Computed values

Within rev-vdW-DF2, LaCuTe in P-6m2, #187 (with the lattice vectors of LaPdTe) (remark: without LO-TO splitting) is found to have a highest zone-center phonon frequency of 156 cm-1. Within LAK, K2PdCl4 in P4/mmm is found to have a mean electron effective mass of 1.00 m_e. AlTlBi₂ in I-42d, #122 was studied in rev-vdW-DF2, where its calculated band gap equals 0.00 eV. Within PET-OMAD-S (machine-learned potential), D022 TiAl₃ is found to have an elastic constant C44 of 89.55 GPa, a Poisson's ratio (Hill average) of 0.177, a longitudinal speed of sound in a polycrystal of 7.835 km/s, a transverse speed of sound in a polycrystal of 4.909 km/s and an elastic Debye temperature of 644.2 K. When TiAl3 (I4/mmm) is measured, the C44 is 92 GPa (tetragonal, single crystal), the Poisson's ratio is 0.196 (ultrasonic pulse echo) and the Debye temperature is 681 K (single crystal, 295 K, from elastic constants, ultrasonic velocities).